DFT results

Formula; Space group; System; Functional; Remark; Result; measured
S₅TaV; I4mm, no. 107; at 8 GPa; DFT (PBEsol); -; "density ρ 4.374 g/cm^3; average nearest-neighbor distance 2.148 Å; smallest first-neighbour distance of sulfur 2.004 Å; maximum first-shell S–neighbour separation r_max 2.330 Å; (V − V_0)/V_0 -31.49 %"; -
Se₃Y₄; R3̄m, no. 166; -; DFT (PBEsol); -; B_0 73 GPa; -
Nb2TiTaO8; Cm; -; DFT (PBEsol); -; mean distance between the tantalum site and the 6 closest atoms 2.018 Å; -
Ba₂O₆TiZr; Amm2, no. 38; -; DFT (PBEsol); doubtful: it includes the strain energy of another functional's geometry; E_f -3.26 eV atom⁻¹; -
RuSi₂; Fm3̄m, no. 225; -; r2SCAN+rVV10; -; frequency of the lowest Γ-point optical mode (negative values denote imaginary frequencies) 268.0 cm^-1; -
CoH₃Zr; Cmcm, no. 63; FM spin arrangement; DFT (PBEsol); -; "average DOS within approximately ±0.2 eV of the Fermi level 0.465 states/eV per atom; DOS spin polarization near E_F 4.23 %; largest local magnetic moment (spin contribution) 0.267 μB"; -
C₃Si₃Sn₂; P3m1, no. 156; -; RPBE; -; E_f 0.56 eV atom⁻¹; -
gray Se; -; -; r2SCAN meta-GGA; without LO-TO splitting; highest phonon wavenumber at q = 0 (without LO–TO splitting) 245 cm^-1; highest zone-centre phonon = 233 cm⁻¹ (trigonal, vibrational spectroscopy)
Na3Li3Sb2; P3m1; on the lattice of Na3Li3As2; revPBE; -; hole conductivity effective mass (directional harmonic mean) 0.416 m_e; -
InCl3; R-3c; -; r2SCAN meta-GGA; doubtful; hole conductivity effective mass (directional harmonic mean) 1.158 m_e; -
siderite (FeCO3); R-3c; -0.8% biaxial strain in the (0001) plane; DFT (PBE); -; atomic volume 9.7 A^3/atom; unstrained FeCO3 (R-3c): volume = 9.76 Å³/atom (diffraction)
SSeZr; C2/m, no. 12; -; HSEsol; -; theoretical band gap 0.99 eV; SSeZr (P-3m1): band gap = 1.46 eV (single crystal, n-type, approximate)
ordered WSe₀.₅Te₁.₅; P2₁/m, no. 11; -; rev-vdW-DF2; -; average DOS within approximately ±0.4 eV of the Fermi level 0.275 states/eV per atom; -
β-SnSe; Cmcm; -; rev-vdW-DF2; -; maximum first-shell Sn–neighbour separation r_max 3.024 Å; -
NbTe₄W; P6̄m2, no. 187; uniaxial [11̄00] strain of +1%; rev-vdW-DF2; -; atomic volume 26.1 A^3/atom; -
Mg₇PbSe₆Te₂; Amm2, no. 38; -; DFT (PBEsol); -; hole conductivity effective mass (directional harmonic mean) 1.838 m_e; -
Al₂GaInO₆; Cm, no. 8; (001) plane strained biaxially by -1%; DFT (PBE); -; theoretical band gap 2.27 eV; -
Al₃GaIn₄N₈; P3m1, no. 156; -; PET-OMAD-S (machine-learned potential); -; frequency of the lowest Γ-point optical mode (negative values denote imaginary frequencies) 43.19 cm^-1; -
Br₂Cl₄K₂Os; Imm2, no. 44; -; HSE06 hybrid DFT; -; largest local magnetic moment (spin contribution) 1.618 μB; -
Bi₂Pb₂Te₅; P3̄m1, no. 164; -; DFT-LDA; -; atomic volume 33.4 A^3/atom; -
Fe5Ni; P-6m2; -; r2SCAN meta-GGA; not the ground state; net magnetic moment μ 2.30 μ_B/atom; -
InAlO2; P4/mmm; -; PBE+D3(BJ); -; "average DOS within approximately ±0.2 eV of the Fermi level 0.245 states/eV per atom; mean Fermi velocity ⟨v_F⟩ 3.267 10⁵ m/s"; -
O₆PbSnTi₂; P4/mmm, no. 123; -; DFT (PBEsol); -; atomic volume 12.0 A^3/atom; -
InGaSbBi; R3m; +3% biaxial strain in the (10-10) plane; DFT (PBE); -; average DOS within approximately ±0.2 eV of the Fermi level 0.121 states/eV per atom; -
MnTe₂Zn; Cm, no. 8; ε_biax = +1.5% in the (010) plane, all other strains zero; rev-vdW-DF2+U; -; net magnetic moment μ 0.00 μ_B/atom; -
BiPbPd; I4mm, no. 107; -; rVV10; doubtful: it includes the strain energy of another functional's geometry; E_f -0.16 eV atom⁻¹; -
ordered InSe₀.₂₅S₀.₇₅; P1, no. 1; (001) plane strained biaxially by +0.75%; HSE06@PBE; -; theoretical direct gap E_g,dir 2.173 eV; -
TiSSe; -; sheet; DFT-LDA; -; average DOS within approximately ±0.2 eV of the Fermi level 0.272 states/eV per atom; -
AuRbSe; Cmcm, no. 63; -; DFT (PBE); -; "lattice constant a 6.947 Å; b-axis lattice constant 8.418 Å; c-axis lattice parameter 7.298 Å; density ρ 5.625 g/cm^3; average nearest-neighbor distance 2.804 Å; smallest first-neighbour distance of rubidium 3.509 Å"; a = 6.782, b = 8.332, c = 6.744 Å (diffraction, on the paper's own axes)
BaBi₄CaMn₂; P4mm, no. 99; (100) plane strained biaxially by +2%; SevenNet-l3i5 (machine-learned potential); not the ground state; atomic volume 30.7 A^3/atom; -
ordered PbSe₀.₅S₀.₅; -; two-dimensional crystal; DFT (PBE); -; E_vac − E_VBM 4.19 eV; -
Sn8SSe5Te2; Pm; -; DFT-LDA; -; hole conductivity effective mass (directional harmonic mean) 0.250 m_e; -